Calculated properties

r²SCAN+rVV10 run on rhombohedral GaScTe3 (R3m, rhombohedral), (0001) facet (remark: may be polar) finished: surface energy = 0.20 J/m²
r²SCAN+rVV10 run on SbB3O6 (P212121) finished: bulk modulus = 20 GPa
the study of a defect (r²SCAN, against HSE06's band edges) run on tetragonal Be2CdMgS4 (I-4, tetragonal), phosphorus dopant on a sulfur site finished: defect's formation energy in mid-gap, under the growth that favours it = 1.27 eV
r²SCAN run on trigonal IMgSbSr (P3m1, trigonal), (01-13) facet finished: surface energy = 0.29 J/m²
r²SCAN+rVV10 run on tetragonal N10Si3Sn2Zn5 (I-4, tetragonal) finished: density = 5.76 g/cm³, energy above competing phases = 32 meV/atom, cohesive energy = 4.53 eV/atom
r²SCAN+rVV10 run on Li2CaMg2ON2 (R-3m) finished: volume = 11.2 Å³ per atom
r²SCAN run on orthorhombic Au2BaO4 (Cmmm, orthorhombic) finished: density = 8.04 g/cm³, energy above competing phases = 91 meV/atom, cohesive energy = 4.02 eV/atom
r²SCAN+rVV10 run on NbCl4 (C2/m) finished: shear modulus = 11 GPa, Young's modulus = 27 GPa
r²SCAN run on hexagonal Co3Ta (P6_3/mmc, hexagonal), (10-10) facet finished: work function = 4.55 eV
r²SCAN+rVV10 run on triclinic Al5Li3Te8 (P1, triclinic), (012) facet finished: surface energy = 0.45 J/m²
r²SCAN run on triclinic Cd11GdNO7S4 (P1, triclinic) finished: bulk modulus = 85 GPa
r²SCAN run on monoclinic GeNi4Si (P2_1/m, monoclinic), slab: large finished: adsorption energy of Cl by r2SCAN = -1.22 eV
HSE run on triclinic Ge16K10Na8O (P1, triclinic) finished: volume = 30.7 Å³ per atom
r²SCAN run on tetragonal Ho3Pt2 (P4/mbm, tetragonal), (101) facet finished: surface energy = 1.26 J/m²
r²SCAN run on orthorhombic CaO6Sc4 (Cmcm, orthorhombic) finished: volume = 11.6 Å³ per atom
r²SCAN+rVV10 run on triclinic K3OSb (P-1, triclinic) finished: shear modulus = 9 GPa, Young's modulus = 23 GPa
r²SCAN+U run on hexagonal GaO3V (P6_3/mmc, hexagonal), (0001) facet (remark: with the H2O split) finished: adsorption energy of H2O on a metal or metalloid ion = -1.54 eV, adsorption energy of H2O on a metal or metalloid ion less that of NH3 = 0.14 eV
r²SCAN run on orthorhombic Ba5O2Sb2 (Cmmm, orthorhombic) finished: volume = 33.4 Å³ per atom
r²SCAN run on tetragonal Ba9O17Sn4 (I-4, tetragonal) finished: bulk modulus = 103 GPa
r²SCAN run on tetragonal CuHf3In2Pt2Sb (I-4m2, tetragonal) finished: volume = 20.8 Å³ per atom
r²SCAN run on Ba5PtTi24O54 (Pmm2) finished: formation energy = -3.30 eV per atom
r²SCAN run on tetragonal BiGeTa5W17 (I4mm, tetragonal) finished: volume = 17.1 Å³ per atom
r²SCAN run on Ti4Ru3 (R-3), (13-41) surface finished: surface energy = 2.78 J/m²
r²SCAN+U run on orthorhombic CuLiO2 (Cmcm, orthorhombic) finished: shear modulus = 41 GPa, Young's modulus = 108 GPa
r²SCAN+D4 run on CdI2-type hafnium(IV) sulfide, element: S finished: energy of a vacancy of S in a face = 4.35 eV
r²SCAN run on PtGe (C2221) finished: formation energy = -0.44 eV per atom; vs measured: PtGe (Pnma): formation enthalpy -90.79 kJ/mol (direct synthesis calorimetry)
r²SCAN+rVV10 run on orthorhombic Ba3OSi (Pnma, orthorhombic), (101) facet (remark: perhaps lowered by a distortion) finished: surface energy = 0.53 J/m²
r²SCAN run on Ni2BeGe (Fm-3m) finished: volume = 10.5 Å³ per atom
r²SCAN+rVV10 run on Sc5Te4Se4 (C2/m), (001) surface finished: work function = 4.69 eV
r²SCAN run on cubic HfScZn4 (F-43m, cubic) finished: magnetic moment = 0.30 μB per atom
r²SCAN run on tetragonal Be12Cu8Sc4Ti2Zn3 (I4/mmm, tetragonal) finished: mean energy of a set of vacancies = 1.82 eV
r²SCAN run on LiCuGa2S4 (I-42m), (103) surface finished: surface energy = 0.58 J/m²